Task: estimate the vdW-DF2 result for Se (P3_121, no. 152) ((0001) biaxial strain, ε = +1%).
Answer: mean atomic volume 31 Å3/atom
When unstrained Se (P3121) is measured, the volume is 27.26 Å³/atom (diffraction).

Q: What does DFT (PBE) give for ordered AlAs0.75P0.25 (P-43m, no. 215)?
A: The mean atomic volume is 23 Å3/atom.

Task: estimate the DFT-LDA result for CoFe3Ni8 (P2/m, no. 10) ((010) biaxial strain, ε = +1.5%).
Answer: mean atomic volume 10 Å3/atom

Task: estimate the DFT (PBEsol) result for InGaAsP (Cm).
Answer: mean atomic volume 24 Å3/atom

Task: estimate the PBE+U result for Cu3Gd3Sr4 (P6_3mc, no. 186).
Answer: mean atomic volume 33 Å3/atom

Q: What does DFT (PBEsol) give for Ni3RuSi8 (Cmmm, no. 65)?
A: The mean atomic volume is 13 Å3/atom.

Task: estimate the DFT (PBEsol) result for LiNbO3 (Pna2_1, no. 33) ((001) biaxial strain, ε = +1.2%).
Answer: mean atomic volume 11 Å3/atom
When unstrained LiNbO3 (R3c) is measured, the volume is 10.61 Å³/atom (293 K, diffraction).

Q: What does r2SCAN meta-GGA give for CsCl-type LaHg (Pm-3m)?
A: The mean atomic volume is 30 Å3/atom.
In the lab, it shows a volume of 28.25 Å³/atom (diffraction).

Task: estimate the PET-MAD-S 1.6 (machine-learned potential) result for CrCsLiO4 (F-43m, no. 216) ((111) biaxial strain, ε = -1.5%).
Answer: mean atomic volume 19 Å3/atom

Q: What does rVV10 give for Ge4SSe2Te (Cm, no. 8)?
A: The mean atomic volume is 26 Å3/atom.

Q: What does DFT (PBEsol) give for BaCaCu4O4 (I-4m2)?
A: The mean atomic volume is 15 Å3/atom.

Task: estimate the SevenNet-l3i5+D3(BJ) (machine-learned potential) result for MgSnO2 (Imma) (+0.5% uniaxial strain along [010]).
Answer: mean atomic volume 17 Å3/atom

Q: What does DFT (PBEsol) give for Be2S4SeZn3 (R3m, no. 160) (uniaxial strain ∥ [11-20]: +2.4%)?
A: The mean atomic volume is 18 Å3/atom.

Q: What does SevenNet-l3i5 (machine-learned potential) give for rock salt BrRb ((001) biaxial strain, ε = +2%)?
A: The mean atomic volume is 45 Å3/atom.
Experiment gives unstrained BrRb (Fm-3m) a volume of 40.65 Å³/atom (diffraction).

Task: estimate the MACE-MPA-0 (machine-learned potential) result for CIn2O (Imma, no. 74).
Answer: mean atomic volume 14 Å3/atom

Q: What does DFT (PBEsol) give for NaO2 (P4_2/mnm, no. 136)?
A: The mean atomic volume is 13 Å3/atom.
In experiments on NaO2 (Pnnm), the volume is 13.53 Å³/atom (diffraction).